First-principles data

DFT-LDA run on hcp zirconium, external pressure of 8 GPa finished: average volume per atom = 20.3 Å^3/atom [measured: Zr (P63/mmc) at ambient pressure: volume = 23.28 Å³/atom (diffraction)]
DFT (PBEsol) run on Cr3 O7 P1 in R3m, no. 160 finished: average DOS within approximately ±0.4 eV of the Fermi level = 0.294 states/eV per atom, degree of spin polarisation around EF = 99.77 %, maximum site-projected spin moment = 2.884 μ_B
DFT (PBEsol) run on CaZrMoO6 in P312 finished: E_form = -2.81 eV per atom
DFT (PBE) run on SnSi2O6 in C2, -1% uniaxial strain along [100] finished: ΔE vs. the undeformed cell = 0.285 meV per atom, applied uniaxial stress (σ > 0 for tension) = -0.431 GPa
DFT (PBEsol) run on Al1 Ga2 P3 in I-4m2, no. 119 finished: mass per unit volume = 3.550 g/cc, mean NN distance = 2.358 Å, a-axis length = 3.856 Å, c-axis lattice parameter = 16.32 Å, average P-site bond length (4 nearest neighbors) = 2.359 Å
HSE06@PBE run on cubic cesium lead bromide, +2.4% axial strain in the [110] direction finished: calculated energy band gap = 2.34 eV
r2SCAN meta-GGA run on Ge1 Hf2 O8 Ti1 in P2, no. 3 finished: E_form = -3.20 eV per atom
DFT-LDA run on O6 Pb3 S1 in Cmcm, no. 63 (remark: doubtful: it includes the strain energy of another functional's geometry) finished: E_form = -1.54 eV per atom [measured: O6 Pb3 S1 (phase not stated): formation enthalpy = -344 kcal/mol (298 K)]
DFT (PBE) run on Mn1 Ni1 P1 in P-62m, no. 189, ε_biax = +1.6% in the (11-20) plane finished: net magnetization = 0.75 μB/atom
DFT (PBE) run on B27 titanium monosilicide, +1% axial strain in the [010] direction finished: calculated energy band gap = 0.00 eV [measured: unstrained TiSi (Pnma): band gap = 0 eV (metallic, no gap)]
SevenNet-l3i5 (machine-learned potential) run on Cd1 Mg1 S3 Zn1 in P3m1, no. 156 finished: G_Hill = 18.95 GPa, modulus of elasticity (Hill average) = 51.24 GPa, C11 = 86.56 GPa, C12 = 43.33 GPa, C13 = 39.96 GPa, C33 = 100.3 GPa
r2SCAN+D4 run on Bi2 Se1 in P-3m1, no. 164, ε_biax = +3% in the (10-10) plane finished: calculated energy band gap = 0.00 eV